Computed values

## monoclinic NbSe3 (P21/m)
DFT-PBEsol results
magnetic moment per atom: 0.00 μB/atom

## monoclinic V2ZnBa2O8 (P21/c)
r2SCAN0 results
calculated smallest direct gap: 6.39 eV

## β-SiC
r2SCAN0 results
V/N: 10.2 Å³ per atom
lab value: volume 10.35 Å³/atom (diffraction)

## orthorhombic Fe2BaSe3 (Pnma)
r2SCAN0 results
calculated E_gap: 2.22 eV
lab value: band gap 0.25 eV (single crystal, 300 K, optical conductivity onset from reflectivity)